Computed values

Task: estimate the r2SCAN meta-GGA result for AgCu5Al2 (space group R-3m, No. 166).
Answer: atomic volume 12.9 Å³/atom

Task: estimate the SevenNet-0 (machine-learned potential) result for InGa2AlO6 (space group R3, No. 146) (uniaxial strain ε = -1.5% along [1-100]).
Answer: atomic volume 10.4 Å³/atom

Q: What does SevenNet-l3i5 (machine-learned potential) give for Mg3CdZn2O6 (space group P3m1, No. 156)?
A: The atomic volume is 13.0 Å³/atom.

Q: What does rVV10 give for NbSTe (space group P-6m2, No. 187)?
A: The atomic volume is 23.6 Å³/atom.

Q: What does DFT (PBEsol) give for GaP (gallium(III) phosphide) (space group R-3m, No. 166) (biaxially strained by -1.5% in the (0001) plane)?
A: The atomic volume is 19.7 Å³/atom.
As measured, unstrained GaP (F-43m) has a volume of 20.24 Å³/atom (diffraction).

Task: estimate the DFT (PBEsol) result for Ge2SiN4 (space group P21/m, No. 11) (biaxially strained by +1.5% in the (001) plane).
Answer: atomic volume 11.9 Å³/atom

Task: estimate the RPBE result for ordered Sc0.75In0.25N (space group P4/mmm, No. 123).
Answer: atomic volume 12.2 Å³/atom

Task: estimate the DFT (PBEsol) result for In2GaAlSe6 (space group R3, No. 146) (uniaxial strain ε = +1.5% along [0001]).
Answer: atomic volume 23.2 Å³/atom

Task: estimate the MACE-MPA-0 (machine-learned potential) result for ordered Cd0.25Zn0.75Te (space group Pm, No. 6).
Answer: atomic volume 31.5 Å³/atom

Q: What does DFT (PBEsol) give for ordered Sn0.5Si0.5O2 (space group F-43m, No. 216)?
A: The atomic volume is 22.4 Å³/atom.

Task: estimate the CHGNet 0.3.0 (machine-learned potential) result for KNaNiF4 (space group Fmm2, No. 42) (biaxially strained by -1.5% in the (001) plane).
Answer: atomic volume 14.3 Å³/atom

Task: estimate the PBE+D3 result for Hg5S3SeTe (space group R3m, No. 160) (biaxially strained by -3% in the (0001) plane).
Answer: atomic volume 27.5 Å³/atom

Q: What does WC give for Pb3HfNb2O9 (space group Cmmm, No. 65) (biaxially strained by -3% in the (001) plane)?
A: The atomic volume is 13.0 Å³/atom.

Q: What does RPBE give for Cs2S (caesium sulphide) (space group P63/mmc, No. 194)?
A: The atomic volume is 44.3 Å³/atom.
Measurements on Cs2S (Pnma) find a volume of 39.93 Å³/atom (diffraction).

Q: What does GFN1-xTB (tight binding) give for ordered Sn0.125Ge0.125Si0.75 (space group P-42m, No. 111)?
A: The atomic volume is 23.3 Å³/atom.

Q: What does DFT (PBEsol) give for Si2C3 (space group I-4m2, No. 119)?
A: The atomic volume is 9.4 Å³/atom.